Computed values

At the DFT (PBEsol) level, Ba$_2$SnTiO$_6$ in P4/mmm (+3% biaxial strain in the (110) plane) shows an energy relative to the unstrained cell of 21.49 meV/atom and a mean in-plane stress, positive in tension of 8.329 GPa. At the DFT (PBEsol) level, ordered Cd$_{0.25}$Zn$_{0.75}$O in Pm shows a formation energy of -1.35 eV/atom. At the DFT (PBEsol) level, HfGeZrTiO$_8$ in I$\bar{4}$ (+2.4% biaxial strain in the (001) plane, other dimensions held) shows a mean electron effective mass of 2.62 m_e. At the SCAN level, TaRuO$_4$ in Pmmm (remark: doubtful: it includes the strain energy of another functional's geometry) shows a formation energy of -2.10 eV/atom. According to DFT (PBE), IrCo in Pm has a density of states within about 0.2 eV of the Fermi level of 1.349 states/eV per atom, a spin polarisation near the Fermi level of -14.16 % and a largest spin moment on one atom of 1.682 μB. At the LAK level, ordered Ba$_{0.5}$Sr$_{0.5}$WO$_4$ in I$\bar{4}$ shows a hole mass (harmonic mean over directions) of 2.748 m_e. At the LAK level, ordered Hf$_{0.25}$Zr$_{0.75}$C in Pm$\bar{3}$m shows a density of states within about 0.2 eV of the Fermi level of 0.097 states/eV per atom. At the r2SCAN+rVV10 level, InAl$_2$N$_3$ in Cmc2$_1$ (-0.75% uniaxial strain along [001]) shows a hole mass (harmonic mean over directions) of 0.768 m_e. At the GW (G0W0@PBE) level, InGaPAs in P3m1 (-3% uniaxial strain along [0001]) shows a theoretical band gap of 0.58 eV. According to HSEsol, an ultrathin sheet of ordered TiSe$_{0.25}$S$_{1.75}$ (remark: doubtful: the cells may differ in a second way, such as a distortion that only some of them made, so their differences needn't come from the stated change) has a theoretical band gap of 0.28 eV. At the GW (G0W0@PBE) level, NaGaSe2 in I4/mcm (on the lattice of NaGaTe2) shows a theoretical smallest direct gap of 2.523 eV. According to DFT (PBE), Lu$_2$Ge$_2$O$_5$ in P$\bar{3}$m1 has a mean electron effective mass of 0.41 m_e. At the HSE06@PBE level, ordered Ba$_{0.5}$Sr$_{0.5}$ZrO$_3$ in P4/mmm shows a theoretical band gap of 5.09 eV. According to rev-vdW-DF2, 4H-lead(II) iodide (remark: without LO-TO splitting) has a highest zone-center phonon frequency of 123 cm-1. In the lab, PbI2 (layered hexagonal, P-3m1) shows a highest zone-centre phonon of 94.1 cm⁻¹ (film, 300 K, Raman). At the MS2 level, an ultrathin sheet of niobium dioxide (NbO$_2$) (-0.5% biaxial strain in its plane) shows a density of states within about 0.2 eV of the Fermi level of 0.777 states/eV per atom, an energy relative to the unstrained cell of 1.361 meV/atom and a mean in-plane stress, positive in tension of -1.498 N/m. At the PET-MAD-S 1.6 (machine-learned potential) level, InH$_2$F in P4/mmm (-1% biaxial strain in the (001) plane) shows a volume of 14.7 Å³/atom.